Zr<sub>3</sub>HfCN<sub>3</sub> [#107] | SG4 | enthalpy of formation: -1.69 eV/atom
RbAgTe [#129] | BEEF-vdW | enthalpy of formation: -0.63 eV/atom
TiHfCAs [#187] | rVV10 | electronic density of states near the Fermi level (within about 0.2 eV): 0.662 states/eV per atom
In<sub>2</sub>HfZn<sub>3</sub> [#123] | PET-OMAD-S (machine-learned potential) | lowest optical-branch frequency at the BZ center (negative for an imaginary mode): 52.43 1/cm
Pt<sub>3</sub>ZnGa<sub>2</sub> [#123] | GGA-PBEsol | computed electronic band gap: 0.00 eV
chalcopyrite AgInS2 [I-42d] | r²SCAN | enthalpy of formation: -0.60 eV/atom
Rb<sub>4</sub>HCl<sub>3</sub> [#65], at 8 GPa | r²SCAN | lowest optical-branch frequency at the BZ center (negative for an imaginary mode): -28.58 1/cm | average electronic part of the relative permittivity: 2.624 | mean long-wavelength refractive index: 1.620
Ta<sub>2</sub>PdRh<sub>3</sub>Al<sub>2</sub> [#107] | GGA-PBEsol | electronic density of states near the Fermi level (within about 0.4 eV): 0.415 states/eV per atom | Voigt–Reuss–Hill shear modulus: 119.5 GPa | Hill Young's modulus E<sub>H</sub>: 305.2 GPa | highest Γ-point phonon frequency of the simulation cell: 361.1 1/cm | enthalpy of mixing ΔH<sub>mix</sub> from the P4/mmm end members TaRh<sub>2</sub>Al and TaPd<sub>2</sub>Al: -11.73 meV per atom | Hill-averaged Poisson ratio: 0.278
BaPdAs2 [Cmcm] | SevenNet-l3i5 (machine-learned potential) | enthalpy of formation: -0.84 eV/atom
CoCu<sub>5</sub> [#12] | PBEsol+SOC | magnetic moment: 0.25 μ_B/atom
CsNaSn<sub>2</sub>O<sub>3</sub> [#5] | r²SCAN | D<sub>calc</sub>: 4.268 g cm⁻³ | mean nearest-neighbour (NN) spacing: 2.208 Å | lattice parameter a: 12.70 Å | b-axis lattice constant: 8.464 Å | c-axis length: 8.889 Å | β angle of the conventional unit cell: 134.1 °
BaGa<sub>4</sub>Ge<sub>3</sub> [#123] | PET-OMat-S (machine-learned potential) | Voigt–Reuss–Hill shear modulus: 14.36 GPa | Hill Young's modulus E<sub>H</sub>: 38.89 GPa | elastic stiffness coefficient c<sub>11</sub>: 65.94 GPa | elastic stiffness coefficient c<sub>12</sub>: 42.67 GPa | elastic stiffness coefficient c<sub>13</sub>: 27.74 GPa | elastic stiffness coefficient c<sub>33</sub>: 73.02 GPa
Gd<sub>3</sub>ZrO [#115] | MACE-MPA-0 (machine-learned potential) | enthalpy of formation: -1.13 eV/atom
emplectite (CuBiS<sub>2</sub>) | sX-LDA | computed E<sub>g</sub>^dir: 1.425 eV; vs lab value: band gap = 1.65 eV (approximate value)
Zr3AlCN [P-3m1] | r²SCAN | D<sub>calc</sub>: 5.848 g cm⁻³ | mean nearest-neighbour (NN) spacing: 2.400 Å | lattice parameter a: 3.292 Å | c-axis length: 19.77 Å | mean distance between the Zr site and its first-shell neighbors: 2.303 Å
ZnRh<sub>3</sub> [#187] | r²SCAN | enthalpy of formation: -0.11 eV/atom
InGa<sub>2</sub>AlAsSb<sub>3</sub> [#8] | r²SCAN | m<sub>h</sub>* (harmonic average over directions): 0.097 m0 | highest Γ-point phonon frequency of the simulation cell: 335.7 1/cm | enthalpy of mixing ΔH<sub>mix</sub> from the Cm end members Ga<sub>3</sub>AlAsSb<sub>3</sub> and In<sub>3</sub>AlAsSb<sub>3</sub>: -11.77 meV per atom
Li<sub>2</sub>BaCaBi<sub>2</sub> [#164] | vdW-DF3-opt2 | elastic stiffness coefficient c<sub>33</sub>: 54.59 GPa | elastic stiffness coefficient c<sub>44</sub>: 27.87 GPa | Hill-averaged Poisson ratio: 0.182 | longitudinal wave speed c<sub>L</sub> in a polycrystal: 3.393 km s⁻¹ | transverse acoustic velocity v<sub>T</sub> in polycrystalline form: 2.116 km s⁻¹ | Debye temperature derived from elastic moduli: 226.4 K
Y<sub>2</sub>Sc<sub>6</sub>C [#225], on the lattice of Y2Sc6O | r²SCAN | electronic density of states near the Fermi level (within about 0.2 eV): 1.614 states/eV per atom
MnFe<sub>7</sub>N<sub>2</sub> [#139] | rev-vdW-DF2 (remark: not the ground state; doubtful: it includes the strain energy of another functional's geometry) | enthalpy of formation: -0.06 eV/atom
La<sub>2</sub>Ag<sub>3</sub>Si [#25], on the lattice of La2Pt3Si | GGA-PBEsol | electronic density of states near the Fermi level (within about 0.2 eV): 0.711 states/eV per atom | free-carrier plasma energy averaged over all directions: 3.239 eV | directionally averaged resistivity–mean free path product: 16.90 10⁻¹⁶ Ω m²
InGa<sub>3</sub>P<sub>2</sub>Sb<sub>2</sub> [#160], +1.5% shear strain between [11-20] and [1-100] | HSE06 | computed electronic band gap: 0.00 eV
GeSe [#166] | r²SCAN+rVV10 | mean atomic volume: 23.7 Å³ per atom; vs lab value: GeSe (Pnma): volume = 22.91 Å³/atom (diffraction)
VRuCoSi3 [R3m], at 12 GPa | r²SCAN | electronic density of states near the Fermi level (within about 0.2 eV): 0.582 states/eV per atom
YGaSi2 [P4/mmm] | r²SCAN+rVV10 (remark: doubtful) | average band velocity magnitude at E<sub>F</sub>: 8.012 10⁵ m/s
ScTaMo<sub>4</sub> [#216] | r²SCAN | intrinsic resistivity at 300 K: 14.2 uOhm cm
Cu<sub>2</sub>In [#63] | MS-B86bl | electronic density of states near the Fermi level (within about 0.2 eV): 0.277 states/eV per atom
MnGa [Cmcm], +3.6% shear strain between [100] and [010] | r²SCAN+rVV10 | electronic density of states near the Fermi level (within about 0.2 eV): 0.536 states/eV per atom | average band velocity magnitude at E<sub>F</sub>: 5.155 10⁵ m/s | degree of spin polarisation around E<sub>F</sub>: -46.35 % | largest atomic spin magnetic moment: 3.514 μB | elastic strain energy: 2.143 meV per atom | σ<sub>shear</sub>: 1.298 GPa
otavite (CdCO<sub>3</sub>) [#167], at 3 GPa | r²SCAN | volumetric change: -2.789 %
Li<sub>2</sub>CrOF<sub>5</sub> [#8] | AM05 | largest atomic spin magnetic moment: 1.069 μB
MgZnSe<sub>2</sub> [#156] | r²SCAN | electron effective mass: 0.16 m0
CaIn<sub>2</sub>O<sub>4</sub> [#227] | GGA-PBEsol | lowest optical-branch frequency at the BZ center (negative for an imaginary mode): 90.25 1/cm | average electronic part of the relative permittivity: 4.074 | mean long-wavelength refractive index: 2.018 | optical birefringence (extraordinary minus ordinary): 0.000